First-principles data

sodium manganese niobium oxide Na2Mn3NbO8 (No. 166) by MACE-MPA-0 (machine-learned potential) (remark: not the ground state) → atomic volume 12.7 Å^3/atom
aluminum bromide AlBr3, isolated sheet by PBEsol (remark: without LO-TO splitting) → ω_max(Γ) 408 cm^-1
potassium iron telluride KFeTe2 (No. 15) by PBE (remark: doubtful: the gap is so narrow that the bands may be inverted) → electron effective mass m* 1.72 m_e
HfWO4 (Pc) by RPBE → calculated Eg 0.00 eV
ordered Al0.5Ga1.5O3 (No. 8) by PBE0@PBE → calculated Eg 5.21 eV [experiment: Al0.5Ga1.5O3 (alloy, monoclinic beta, C2/m): band gap = 5.15 eV (film, XPS energy loss onset)]
MgZnSi2O6 (Cm) by rigid-ion Morse (force field) → atomic volume 10.0 Å^3/atom
iron titanium oxide Fe2TiO5 (No. 36), uniaxial strain ∥ [100]: +3% by PBE → atomic volume 11.8 Å^3/atom [experiment: unstrained Fe2TiO5 (C2/c): volume = 10.43 Å³/atom (diffraction)]
intermetallic TaIrAl2 (No. 119), constrained to the TaNiAl2 lattice by PBE → electronic density of states at the Fermi level N(EF) 0.536 states/eV per atom, mean Fermi velocity ⟨vF⟩ 3.633 10⁵ m/s
InGaAlP3 (P63mc) by LAK → calculated smallest valence-to-conduction band gap at the same k-point 1.921 eV
ordered Ge0.3Si0.7 (No. 160) by TPSS (remark: doubtful: it includes the strain energy of another functional's geometry) → formation enthalpy 0.02 eV per atom
beta-Ge3N4 (No. 176), biaxial ε∥ = -0.5%, (0001) plane by PBE → calculated Eg 2.28 eV
ordered PbS0.4Se0.4Te0.2 (No. 119) by PBEsol (remark: doubtful: the cell's symmetry or starting geometry may have kept it from a lower structure) → cell length a 4.857 Å, lattice constant c 32.69 Å, volumetric mass density 5.967 g/cm^3, avg. NN distance rNN 2.900 Å, shortest center-to-vertex distance in the Te coordination polyhedron 3.115 Å, maximum first-shell Te–neighbour separation r_max 3.115 Å